Computed values

MoReS3Se (Pm, no. 6), nanosheet, 2-layer by GGA-PBE → density of states within about 0.2 eV of the Fermi level 0.471 states/eV per atom
aluminium arsenide (Cmc21, no. 36) by GGA-PBEsol → volume 22.9 Å³ per atom; vs experiment: AlAs (F-43m): volume = 22.67 Å³/atom (diffraction)
fluorite-type platinum dialuminide (Fm-3m, no. 225), (111) surface, film 6.8 angstroms in thickness by SevenNet-l3i5 (machine-learned potential) → surface energy 1.03 J/m²
Y4O4BrCl3 (I4mm) by SevenNet-0 (machine-learned potential) → shear modulus (Hill average) 21.60 GPa, Young's modulus (Hill average) 51.65 GPa, highest zone-centre vibration of the computed cell 596.5 cm⁻¹, Poisson's ratio (Hill average) 0.195, longitudinal speed of sound in a polycrystal 3.717 km/s, transverse speed of sound in a polycrystal 2.287 km/s
ordered W0.5Mo0.5Si2 (Cmmm, no. 65) by GGA-PBE → density of states within about 0.2 eV of the Fermi level 0.081 states/eV per atom
Ti3CN2 (P-3m1, no. 164), (10-10) surface, film 5.2 angstroms in thickness by PET-MAD-S 1.6 (machine-learned potential) → surface energy 3.40 J/m²
ordered Mg0.5Cd0.25Zn0.25O (R-3m, no. 166), (11-20) surface, film 7.7 angstroms in thickness by GGA-PBE → theoretical band gap 0.51 eV
Mg5In (P-62m, no. 189), neutral interstitial In (In_i), cell size N_atoms = 36 by r2SCAN meta-GGA → density of states within about 0.4 eV of the Fermi level 0.371 states/eV per atom